Calculated properties

barium fluosilicate in Fm-3m, +4.5% biaxial strain parallel to (001), zero out-of-plane strain by HISS -> calculated band gap 9.65 eV
LiNbO3-type zinc metagermanate by HSE -> calculated band gap 3.68 eV
A15 V3Ir by PBEsol+DMFT -> calculated band gap 0.00 eV; vs observed: band gap = 0 eV (A15, a metal, no gap)
monobromosilane in Pmn2_1 by HSE06+D3 -> calculated band gap 5.76 eV
HgGaSTe in P-3m1 by HISS+SOC -> calculated band gap 0.00 eV
zinc tin nitride in I-42d, in the unit cell of ZnTiN2 by r²SCAN -> calculated band gap 0.69 eV
Sr2Y intermetallic in I4/mmm by HISS -> calculated band gap 0.00 eV
ordered InP0.4As0.6 in Cm, P = 3 GPa by r2SCAN+D3(BJ)-ATM -> calculated band gap 0.73 eV; vs observed: InP0.4As0.6 (alloy, F-43m): band gap = 0.79 eV (film, 77 K, photoluminescence)
LaCo2SiGe in I4mm by HSE -> calculated band gap 0.00 eV
ordered GeS0.6Se0.4 in C2/m by GGA-PBEsol -> calculated band gap 0.00 eV
HfSi5C6 in R3 by GFN1-xTB (tight binding) -> calculated band gap 1.59 eV
calcium zirconium tin nitride Ca2ZrSnN4 in P2/m, P = 4 GPa by GLLB-SC -> calculated band gap 2.81 eV
ZnSiN2 in R-3m, +1.5% uniaxial strain along [0001] by WC -> calculated band gap 2.22 eV
indium aluminum arsenide In5AlAs6 in P3m1, [1-100] axis strained uniaxially by -2.25% by HSE -> calculated band gap 0.62 eV
B5N2SbPAs in Cm by HISS -> calculated band gap 0.00 eV
Ga3P2As in P3m1, +3% biaxial strain parallel to (0001), zero out-of-plane strain by r2SCAN0 -> calculated band gap 2.48 eV
TiMoCu2 in Imm2, on the lattice of TiMoAl2 by HSE -> calculated band gap 0.00 eV
ordered HgS0.25Se0.5Te0.25 in P-4m2 by PBEsol+D3 -> calculated band gap 0.00 eV
silver calcium bromide AgCa2Br5 in C2/c by optB88-vdW -> calculated band gap 2.11 eV
La3YO in Pm-3m, on the lattice of La3InO by sX-LDA -> calculated band gap 0.00 eV
indium tungsten oxide In6WO12 in R-3, +3% equibiaxial strain in (0001) by B3LYP -> calculated band gap 3.76 eV
LiAlTe2O8 in C2/m, on the lattice of LiAlSe2O8 by r2SCAN+D3(BJ) -> calculated band gap 1.88 eV
Pt5Li intermetallic in P4/mmm by r²SCAN -> calculated band gap 0.00 eV
GeSi2 in Imma, [010] axis strained uniaxially by -0.5% by DFT-LDA -> calculated band gap 0.33 eV
ordered SnS0.5Se0.5Te in P3m1 by rVV10 -> calculated band gap 0.00 eV
Mg2Zn2STe3 in Pmm2, +3% uniaxial strain along [100], other dimensions held by HSEsol -> calculated band gap 1.95 eV
BaPtSe6 in P-1 by GGA-PBEsol -> calculated band gap 0.43 eV
cobalt palladium silicide CoPd3Si8 in Cmmm by SOGGA -> calculated band gap 0.00 eV
half-Heusler LuNiSb in F-43m, at 12 GPa by optB86b-vdW -> calculated band gap 0.23 eV
HfTe in I41md by HSE -> calculated band gap 0.00 eV
CuHg2GaTe3S in Cm, +3.6% biaxial strain parallel to (001), zero out-of-plane strain by HSE -> calculated band gap 0.57 eV
WPtRu intermetallic in P4/nmm by DFT-LDA -> calculated band gap 0.00 eV